Calculated properties

InGaAlP3 in P3m1, on the lattice of InGaAlAs3 by PET-OMat-S (machine-learned potential) -> B0 38 GPa
Al2InScO6 in P-3m1 by MACE-MPA-0 (machine-learned potential) -> B0 187 GPa
bcc W by MACE-MPA-0 (machine-learned potential) -> B0 368 GPa; vs experiment: bulk modulus 311 GPa (293 K)
Pd3Fe in Pm-3m, on the lattice of FeCo3 by PET-OMat-S (machine-learned potential) -> B0 661 GPa; vs experiment: Pd3Fe (atomically ordered cubic (Cu3Au type), Pm-3m): bulk modulus 183 GPa (high-pressure powder neutron diffraction)
PbSi3C4 in P3m1 by DFT-PBE -> B0 169 GPa
W2Nb3Si3 in P63/mcm by MACE-MPA-0 (machine-learned potential) -> B0 230 GPa
LuTaO4 in I-4m2 by DFT-PBEsol -> B0 180 GPa
AgLi3 in Fm-3m by PBE+D3(BJ) -> B0 32 GPa
wurtzite CdTe in P63mc, started as Cmc21 by PBEsol+D3(BJ) -> B0 46 GPa; vs experiment: CdTe (cubic, F-43m): bulk modulus 42.4 GPa (298 K)
Ru2Th in Fd-3m by MACE-MPA-0 (machine-learned potential) -> B0 177 GPa
Al3PAsSb in P3m1 by DFT-PBE -> B0 63 GPa
B2 AlRu in Pm-3m by DFT-PBE -> B0 205 GPa; vs experiment: bulk modulus 208 GPa